Calculated properties

Sc3GaN4 (Pm-3m, #221) / PBEsol / average volume per atom 11 Å³/atom
TiSiO4 (I-4) / PBEsol / average volume per atom 21 Å³/atom
NiSnSb2 (R3m, #160) / PBE / average volume per atom 30 Å³/atom
Y7InO12 (Pm, #6) / r²SCAN / average volume per atom 14 Å³/atom
Co2TiSnO6 (R3, #146) / r²SCAN / average volume per atom 11 Å³/atom
BN (Fm-3m) / LDA / average volume per atom 5 Å³/atom; vs observed: BN (F-43m): volume = 5.91 Å³/atom (diffraction)
HfZrGeSiO8 (Pm, #6) / PBEsol / average volume per atom 11 Å³/atom
Al3As2Sb (Imm2) / PET-OMat-S+D3(BJ) (machine-learned potential) / average volume per atom 25 Å³/atom
AlSb (F-43m, #216) / r²SCAN / average volume per atom 30 Å³/atom; vs observed: volume = 28.86 Å³/atom (diffraction)
PdSeS (P21/c) / MACE-MPA-0 (machine-learned potential) (remark: doubtful: it relaxed to a cell whose proportions differ from the given one's by over 8%) / average volume per atom 23 Å³/atom
MgCdIn4O8 (F-43m) / MACE-MPA-0+D3(BJ) (machine-learned potential) / average volume per atom 14 Å³/atom
cubic perovskite CsCdF3 (Pm-3m, #221) / PBE / average volume per atom 19 Å³/atom
ZnIn2TeSe3 (Cm) / r²SCAN / average volume per atom 29 Å³/atom
In3Se2S (Cm, #8) / PBEsol+D3 / average volume per atom 27 Å³/atom
BaS2 (C2/c) / PBE / average volume per atom 30 Å³/atom; vs observed: volume = 29.04 Å³/atom (diffraction)
Au6CdZrS6 (R3, #146) / WC / average volume per atom 22 Å³/atom